Simulation summary

Q: What does MS2 give for CsMnP (space group P4/nmm) (ferromagnetically ordered)?
A: The density of states within about 0.4 eV of the Fermi level is 0.660 states/eV per atom, the spin polarisation near the Fermi level is -37.90 % and the largest spin moment on one atom is 1.935 μB.
When CsMnP (P4/nmm) is measured, the ordered moment is 3.55 μB (for Mn, at 5 K, by neutron diffraction, on a powder).

Q: What does DFT-LDA give for rhombohedral indium monoselenide (+1% axial strain in the [0001] direction)?
A: The calculated smallest direct gap is 0.149 eV.
Experiment gives unstrained InSe (rhombohedral, R3m) a smallest direct gap of 1.35 eV.

Task: estimate the r2SCAN meta-GGA result for Ga$_{2}$SSe (space group P$\bar{6}$m2).
Answer: calculated smallest direct gap 1.512 eV

Q: What does rSCAN give for AlBaSn (space group P$\bar{6}$m2) (remark: doubtful: it includes the strain energy of another functional's geometry)?
A: The formation energy is -0.6 eV per atom.

Q: What does DFT (PBE) give for L12 NiPt$_{3}$ ((110)-plane biaxial strain: -2.4%)?
A: The density of states within about 0.4 eV of the Fermi level is 1.416 states/eV per atom and the largest spin moment on one atom is 0.866 μB.

Task: estimate the DFT (PBE) result for MnP-type iron arsenide (space group Pnma) (at p = 5 GPa).
Answer: largest spin moment on one atom 1.013 μB
Experiment gives FeAs (MnP type, Pnma) at ambient pressure an ordered moment of 0.51 μB (for Fe, double-helix order).

Task: estimate the r2SCAN meta-GGA result for delafossite AgTaN2 (space group R-3m) (+0.5% biaxial strain in the (11-20) plane) (remark: doubtful).
Answer: mean electron effective mass 0.37 electron masses

Task: estimate the HSE06@PBE result for a sheet of BiSbSe2Te (+2% biaxial strain in its plane).
Answer: calculated band gap 1.2 eV

Q: What does PBE+D3(BJ) give for SSeZn$_{2}$ (space group Pmn2$_{1}$)?
A: The volume is 21 Å³ per atom.

Q: What does DFT (PBEsol) give for GeNi$_{4}$Si$_{3}$ (space group R3) ((0001)-plane biaxial strain: -0.5%)?
A: The volume is 12 Å³ per atom.

Q: What does EAM (force field) give for L10 NiPt (space group P4/mmm)?
A: The volume is 13 Å³ per atom.

Task: estimate the DFT-LDA result for a sheet of WSeTe (+1% biaxial strain in its plane) (remark: doubtful).
Answer: ionization potential 5.6 eV